InAlO3 (R32, No. 155) by MACE-MPA-0+D3(BJ) (machine-learned potential) -> bulk modulus B 194 GPa
Ru4Co2Cu2Al7 (Cm, No. 8) by GGA-PBEsol -> electronic DOS in a window of about ±0.4 eV centered on the Fermi energy 0.648 states/eV per atom, spin polarization ratio near the Fermi energy -28.03 %, largest local spin magnetic moment μ_spin 1.585 Bohr magnetons
NbMoAs2 (P-6m2, No. 187), (11-20)-oriented surface, 9.5-Å-thick slab by GGA-PBEsol -> surface energy γ 1.4 J m-2
tetragonal Ba122, (101)-oriented surface, 3.8-Å-thick slab by GGA-PBE (remark: doubtful) -> WF 4.2 eV [measured: BaFe2As2 (122-type iron arsenide, I4/mmm): work function = 1.8 eV ((001) face, photoemission spectroscopy)]
WTeSe, 2D slab by LDA -> mixing energy relative to isostructural WTe2 and WSe2 sheets -14.37 meV per atom
paramelaconite (Cu4O3), neutral V_O center (site 1 of 2), 28-site supercell by GGA-PBEsol -> electronic DOS in a window of about ±0.4 eV centered on the Fermi energy 0.489 states/eV per atom, spin polarization ratio near the Fermi energy -5.94 %, largest local spin magnetic moment μ_spin 0.150 Bohr magnetons
zinc-blende tin carbide, (110)-oriented surface, H-terminated 8.9 Å slab by LDA -> EA 2.9 eV
Ti3C2Ge (P6_3/mmc, No. 194), B_C center, 25% B doping by rSCAN (remark: doubtful: the average over energy may be far from the value at the Fermi level itself, and can even change the other way) -> electronic DOS in a window of about ±0.4 eV centered on the Fermi energy 0.345 states/eV per atom
PbZrBr6 (P312, No. 149), 2D slab, 1 layer thick by SevenNet-0+D3(BJ) (machine-learned potential) -> cleavage energy 0.2 J m-2
aluminum antimonide (AlSb) (F-43m, No. 216), (110)-oriented surface, 10.9-Å-thick slab by GGA-PBEsol -> calculated band gap Eg 0.4 eV [measured: bulk AlSb (sphalerite, F-43m): band gap = 1.6 eV (298 K)]
ordered GaSb0.5P0.5 (P-4m2, No. 115) by HSE06@PBE -> calculated widest gap in the density of states around EF 0.773 eV, calculated gap between the highest occupied and lowest unoccupied levels 0.773 eV
AgCrTe2 (R3m, No. 160), (11-20)-oriented surface, 6.2-Å-thick slab by LDA -> WF 5.1 eV
PtNi3 (C2/m, No. 12), (100)-oriented surface, 8.5-Å-thick slab by GGA-PBE -> WF 5.2 eV
SrAg2Ga (R-3m, No. 166) by GGA-PBE (remark: doubtful) -> electronic DOS in a window of about ±0.4 eV centered on the Fermi energy 0.467 states/eV per atom
AlBN2 (Pmc21), neutral H interstitial, 64-atom cell, from the pure elements by r²SCAN -> defect formation enthalpy ΔHf 3.4 eV
AgCu2Sn (Pmn21), (100) surface, 6.7 Å film by GGA-PBE -> WF 4.6 eV